## WSTe in R3m, sheet, 2 layers
DFT (r2SCAN) results
remark: doubtful
ionization potential: 5.90 eV

## (100) CsRbGa2S4 surface in C2, 14.1 Å slab
PBE+D4 results
ionization potential: 4.80 eV

## (110) ZrSnS4 surface in Imma, 7.6 Å slab
HSE06@PBE results
ionization potential: 6.69 eV

## TiO2 (titanium(IV) oxide) in P6222, (10-11) face, 3.9 Å slab
HSEsol results
ionization potential: 8.58 eV
experimental value: TiO2 (phase not stated): ionisation energy = 7.3 eV

## (11-20) CuPt-ordered In0.5Al0.5P surface, 8.0 Å slab
HSE03 results
ionization potential: 5.86 eV

## HfSSe in Cm, isolated sheet, 1 monolayer
DFT (LDA) results
remark: doubtful
ionization potential: 6.04 eV

## MoSTe in R3m, isolated sheet, 1 monolayer
HSE06@PBE results
remark: doubtful
ionization potential: 4.60 eV

## (010) LiCa4GaAs4 surface in Cm, 8.5 Å slab
DFT (PBE) results
ionization potential: 3.82 eV

## BiSbSTe2 in R3m, isolated sheet, 1 monolayer
PBE+D3(BJ) results
remark: doubtful
ionization potential: 5.10 eV

## (10-10) WZ indium monophosphide surface, 10.9 Å slab
HSE06@PBE results
ionization potential: 5.55 eV
experimental value: InP (F-43m): ionisation energy = 5.7 eV (photoemission threshold)

## BN (boron nitride) in P-6m2, isolated sheet, thickness of 2 layers
hybrid DFT (HSE06) results
remark: doubtful
ionization potential: 6.69 eV

## PbCd2S3 in Imm2, (100) surface, 6.3 Å film
HSE06@PBE results
ionization potential: 5.58 eV

## MgC2 in I4/mmm, (001) surface, 16.9 Å film
DFT (PBE) results
ionization potential: 6.85 eV

## (110) zincblende Si0.5Ge0.5 surface, H-passivated thin film, t = 13.8 Å
DFT (LDA) results
ionization potential: 4.55 eV

## WTeSe in C2/m, isolated sheet, 1 monolayer
PBE+D3(BJ) results
ionization potential: 4.77 eV

## AlP, (110) film, about 8 Å thick
hybrid DFT (HSE06) results
ionization potential: 6.28 eV

## (0001) rhombohedral elemental antimony surface in R-3m, 3.7 Å slab
PBE+SOC results
ionization potential: 4.95 eV

## InGaPAs in R3m, (11-20) surface, 6.2 Å film
HSE06@PBE results
ionization potential: 5.51 eV

## beta-GaSe in P63/mmc, sheet, 1 layer
PBE0@PBE results
ionization potential: 6.66 eV
experimental value: GaSe (P-6m2): ionisation energy = 5.4 eV (ultraviolet photoemission in ultrahigh vacuum)

## Na4IrO4 in I4/m, (001) surface, 7.1 Å film
DFT (r2SCAN) results
ionization potential: 3.99 eV

## alpha-mercury(I) molybdate, isolated sheet, thickness of 2 layers
HSE06@PBE results
ionization potential: 7.35 eV

## rhombohedral dibismuth triselenide in R-3m, isolated sheet, 1 monolayer
HSE06@PBE results
ionization potential: 6.26 eV

## BiP (bismuth monophosphide) in R3m, (11-20) face, 12.2 Å slab
SCAN results
ionization potential: 4.62 eV

## SnGeSe2 in Pmc21, sheet, 3 layers
rev-vdW-DF2 results
remark: doubtful
ionization potential: 4.95 eV